LiNiSnO$_{4}$ (Imma, #74) | PBE+U | volume per atom: 11.4 Å3/atom
ordered Mg$_{0.25}$Cd$_{0.75}$Te (Cm, #8), +1.2% (010) biaxial strain | PBEsol | volume per atom: 34.1 Å3/atom
InGaPSb (P3m1, #156), +1.2% (0001) biaxial strain | LDA | volume per atom: 26.8 Å3/atom
cubic SrTiO3 (Pm-3m), +1% uniaxial strain along [001] | rigid-ion Morse (force field) | volume per atom: 12.1 Å3/atom; vs lab value: unstrained SrTiO3 (Pm-3m): volume = 11.91 Å³/atom (diffraction)